Simulation summary

GFN1-xTB (tight binding) predicts that orthorhombic Ge5Si9 [Imm2, orthorhombic] has a volume of 22.7 Å³ per atom.
PBE gives Sr2GaTaO6 [Fm-3m] a volume of 12.7 Å³ per atom. Experimentally, Sr2GaTaO6 (I4/m) has a volume of 12.27 Å³/atom (298 K, diffraction).
Tersoff (force field) gives monoclinic ordered Si0.5Ge0.5 [Pm, monoclinic] a volume of 21.3 Å³ per atom.
MACE-MPA-0 (machine-learned potential) gives Li2NbBiO6 [R3] a volume of 12.5 Å³ per atom.